First-principles data

When La3SnVO8 (Cmcm) is calculated with PBE+U, the unit-cell parameter a is 5.892 Å, the unit cell dimension b is 17.95 Å and the c lattice constant is 7.931 Å. When TiHf (Pmm2) (+1% uniaxial strain along [100]) is calculated with DFT-PBEsol, the unit-cell parameter a is 3.016 Å, the unit cell dimension b is 4.701 Å, the c lattice constant is 8.138 Å, the mass per unit volume is 9.775 g/cc, the mean NN distance is 2.796 Å and the smallest first-neighbour distance of hafnium is 2.735 Å. We ran rVV10 on VNbS4 (P-6m2) and found that its unit-cell parameter a is 3.301 Å, its c lattice constant is 12.13 Å, its mass per unit volume is 3.946 g/cc, its mean NN distance is 2.448 Å, its smallest first-neighbour distance of niobium is 2.488 Å and its d_max from Nb to its first coordination shell is 2.488 Å. We ran DFT-PBEsol on TaVSe5 (I4mm) (at 2 GPa) and found that its unit-cell parameter a is 6.553 Å, its c lattice constant is 11.27 Å, its mass per unit volume is 4.301 g/cc, its mean NN distance is 2.300 Å, its smallest first-neighbour distance of tantalum is 2.330 Å and its d_max from Ta to its first coordination shell is 2.431 Å. We ran DFT-PBEsol on Cr2MoCN2 (Amm2) (at 2 GPa) and found that its unit-cell parameter a is 2.658 Å, its unit cell dimension b is 2.738 Å, its c lattice constant is 14.13 Å, its mass per unit volume is 7.751 g/cc, its mean NN distance is 2.044 Å and its smallest first-neighbour distance of nitrogen is 2.032 Å. We ran DFT-PBEsol on ScTiH4 (R-3m) and found that its unit-cell parameter a is 3.213 Å, its c lattice constant is 15.72 Å, its mass per unit volume is 3.435 g/cc and its mean NN distance is 1.921 Å. When Hf2TiS6 (P-3m1) is calculated with PBE+D3(BJ), the unit-cell parameter a is 3.530 Å, the c lattice constant is 17.02 Å, the mass per unit volume is 5.399 g/cc, the mean NN distance is 2.497 Å, the smallest first-neighbour distance of titanium is 2.448 Å and the d_max from Ti to its first coordination shell is 2.448 Å. When Al5PAs4 (R3m) (-1% biaxial strain in the (0001) plane) is calculated with DFT-PBEsol, the unit-cell parameter a is 3.947 Å, the c lattice constant is 49.10 Å, the mass per unit volume is 3.501 g/cc, the mean NN distance is 2.418 Å, the smallest first-neighbour distance of arsenic is 2.434 Å and the d_max from As to its first coordination shell is 2.457 Å. When KBaTi2O6 (P4/mmm) (+2.4% biaxial strain in the (001) plane) is calculated with DFT (LDA), the unit-cell parameter a is 4.005 Å, the c lattice constant is 7.750 Å, the mass per unit volume is 4.917 g/cc, the mean NN distance is 2.123 Å, the smallest first-neighbour distance of potassium is 2.796 Å and the d_max from K to its first coordination shell is 2.832 Å. We ran DFT-r2SCAN on Na2ZnBr4 (Pnma) (-1.5% biaxial strain in the (001) plane) and found that its unit-cell parameter a is 14.26 Å, its unit cell dimension b is 8.327 Å, its c lattice constant is 6.811 Å, its mass per unit volume is 3.539 g/cc, its mean NN distance is 2.555 Å and its smallest first-neighbour distance of sodium is 2.903 Å. In the lab, Na2ZnBr4 (Pnma) shows a = 14.463, b = 8.53, c = 6.766 Å (diffraction, on the paper's own axes). We ran DFT-r2SCAN on KScAg4O4 (I-4m2) (at 10 GPa) and found that its unit-cell parameter a is 5.180 Å, its c lattice constant is 10.30 Å, its mass per unit volume is 6.965 g/cc, its mean NN distance is 2.078 Å, its smallest first-neighbour distance of silver is 2.074 Å and its d_max from Ag to its first coordination shell is 2.142 Å. When TiNb2TaC4 (P2/m) (+1.2% biaxial strain in the (100) plane) is calculated with DFT-PBE, the unit-cell parameter a is 5.409 Å, the unit cell dimension b is 3.181 Å, the c lattice constant is 5.516 Å, the mass per unit volume is 8.605 g/cc, the mean NN distance is 2.226 Å and the smallest first-neighbour distance of titanium is 2.216 Å. We ran DFT-PBEsol on LaYAl2O6 (P4/mmm) (-1.6% uniaxial strain along [001]) and found that its unit-cell parameter a is 5.293 Å, its c lattice constant is 3.659 Å, its mass per unit volume is 6.119 g/cc, its mean NN distance is 2.004 Å, its smallest first-neighbour distance of aluminum is 1.829 Å and its d_max from Al to its first coordination shell is 1.872 Å. When Ti2Ga (P63/mmc) is calculated with DFT (LDA), the unit-cell parameter a is 4.430 Å, the c lattice constant is 5.309 Å, the mass per unit volume is 6.089 g/cc, the mean NN distance is 2.590 Å, the smallest first-neighbour distance of gallium is 2.558 Å and the d_max from Ga to its first coordination shell is 2.882 Å. In the lab, Ti2Ga (P63/mmc) shows a = 4.514 Å (B8_2 (Ni2In type)). We ran DFT-PBEsol on Co4NiSi10 (I4/mmm) (-3% biaxial strain in the (110) plane) and found that its unit-cell parameter a is 3.782 Å, its c lattice constant is 25.83 Å, its mass per unit volume is 5.183 g/cc, its mean NN distance is 2.279 Å, its smallest first-neighbour distance of cobalt is 2.266 Å and its d_max from Co to its first coordination shell is 2.304 Å. We ran DFT-PBE on RuCoPtSi6 (Imm2) (+1.5% biaxial strain in the (100) plane) and found that its unit-cell parameter a is 3.808 Å, its unit cell dimension b is 6.274 Å, its c lattice constant is 11.12 Å, its mass per unit volume is 6.543 g/cc, its mean NN distance is 2.361 Å and its smallest first-neighbour distance of cobalt is 2.307 Å. When rutile hafnium oxide is calculated with DFT-PBE, the unit-cell parameter a is 4.881 Å, the c lattice constant is 3.238 Å, the mass per unit volume is 9.064 g/cc and the mean NN distance is 2.104 Å. Experimentally, HfO2 (tetragonal, P42/nmc) has a density of 10 g/cm³. We ran DFT-r2SCAN on Hf2TiMoSi4 (Pmmm) (at 8 GPa) and found that its unit-cell parameter a is 3.635 Å, its unit cell dimension b is 4.431 Å, its c lattice constant is 7.448 Å, its mass per unit volume is 8.487 g/cc, its mean NN distance is 2.570 Å and its smallest first-neighbour distance of molybdenum is 2.548 Å. We ran DFT-PBEsol on HfZr3O8 (P-42m) and found that its unit-cell parameter a is 5.061 Å, its c lattice constant is 5.164 Å, its mass per unit volume is 7.284 g/cc and its mean NN distance is 2.066 Å. When ferroelectric orthorhombic zirconia (-3% biaxial strain in the (001) plane) is calculated with DFT-PBEsol, the unit-cell parameter a is 5.101 Å, the unit cell dimension b is 4.903 Å, the c lattice constant is 5.185 Å, the mass per unit volume is 6.313 g/cc, the mean NN distance is 2.043 Å and the smallest first-neighbour distance of zirconium is 2.010 Å. In experiments on ZrO2 (Pca21), a = 5.26, b = 5.068, c = 5.077 Å (diffraction, on the paper's own axes). In experiments on unstrained ZrO2 (baddeleyite, P21/c), the density is 5.69 g/cm³ (specific gravity of pigment). We ran DFT (LDA) on CoB (cobalt monoboride) (Pnma) (+1.6% biaxial strain in the (001) plane) and found that its unit-cell parameter a is 5.118 Å, its unit cell dimension b is 3.080 Å, its c lattice constant is 3.806 Å, its mass per unit volume is 7.720 g/cc, its mean NN distance is 1.944 Å and its smallest first-neighbour distance of boron is 1.845 Å. As measured, CoB (Pnma) has a = 5.247, b = 3.045, c = 3.954 Å (Guinier powder XRD, on the paper's own axes). As measured, unstrained CoB (orthorhombic, Pnma) has a density of 7.25 g/cm³. When AgLiS (Cmcm) is calculated with DFT-PBEsol (remark: doubtful), the unit-cell parameter a is 4.619 Å and the mean distance between the lithium site and the 3 closest atoms is 2.446 Å. We ran DFT (LDA) on Ti4CdSnC2 (P-6m2) (-1.2% biaxial strain in the (0001) plane) and found that its unit-cell parameter a is 3.041 Å, its c lattice constant is 13.86 Å, its mass per unit volume is 6.683 g/cc, its mean NN distance is 2.292 Å, its smallest first-neighbour distance of tin is 2.897 Å and its d_max from Sn to its first coordination shell is 3.041 Å. We ran DFT-PBE on LuSi2TaO8 (I-4) (+1.2% biaxial strain in the (001) plane) and found that its unit-cell parameter a is 4.800 Å, its c lattice constant is 10.49 Å, its mass per unit volume is 7.421 g/cc, its mean NN distance is 1.755 Å, its smallest first-neighbour distance of oxygen is 1.672 Å and its d_max from O to its first coordination shell is 1.679 Å.